Calculated properties

AgTlMnTe2 (space group F222), at 0.5 GPa | GW (G0W0 from r2SCAN) | calculated VBM–CBM gap: 1.40 eV
V2TaNbO8 (space group Pnc2), at 12 GPa | GGA-PBEsol | calculated VBM–CBM gap: 0.00 eV
VCoGe (space group Pnma) | optB88-vdW | calculated VBM–CBM gap: 0.00 eV
ordered Ga0.875Al0.125S (space group P3m1), +2% biaxial strain in the (0001) plane, other dimensions held | r2SCAN0 | calculated VBM–CBM gap: 3.05 eV
Ta3W3Ti2 (space group Immm), at 8 GPa | HSE | calculated VBM–CBM gap: 0.00 eV
Cu2CdSiSe2Te2 (space group C2), -2% uniaxial strain along [001] | HSE | calculated VBM–CBM gap: 1.40 eV
BiZnPTe (space group R-3m), -1% biaxial strain in the (0001) plane | rev-vdW-DF2 | calculated VBM–CBM gap: 0.29 eV
Co3CuAl4 (space group P3m1) | r²SCAN | calculated VBM–CBM gap: 0.00 eV
Pb3Cd3SSe5 (space group P3m1) | M06-SX | calculated VBM–CBM gap: 1.13 eV
KNaZn3O4 (space group Cm) | HSE | calculated VBM–CBM gap: 2.83 eV
kyanite (Al2SiO5), +1.5% uniaxial strain along [010] | evGW0@r2SCAN | calculated VBM–CBM gap: 9.00 eV; vs experiment: unstrained Al2SiO5 (kyanite, P-1): band gap 9.4 eV (300 K, normal-incidence specular reflectance)
ordered GaTe0.5Se0.5 (space group P6_3mc), -0.8% biaxial strain in the (0001) plane | TASK | calculated VBM–CBM gap: 1.57 eV; vs experiment: GaTe0.5Se0.5 (alloy, monoclinic, C2/m): band gap 1.8 eV (nanostructure, photoluminescence)
PuIn2 (space group Cmmm), +0.75% biaxial strain in the (100) plane | HSEsol (remark: not the ground state) | calculated VBM–CBM gap: 0.00 eV
CaRh3Ge2 (space group P6/mmm), -3% uniaxial strain along [0001], other dimensions held | HSE | calculated VBM–CBM gap: 0.00 eV
Pb3MgS4 (space group P4/mmm) | optB88-vdW | calculated VBM–CBM gap: 0.43 eV
LiLa2AgO2Te2 (space group P-4m2) | HSE | calculated VBM–CBM gap: 2.59 eV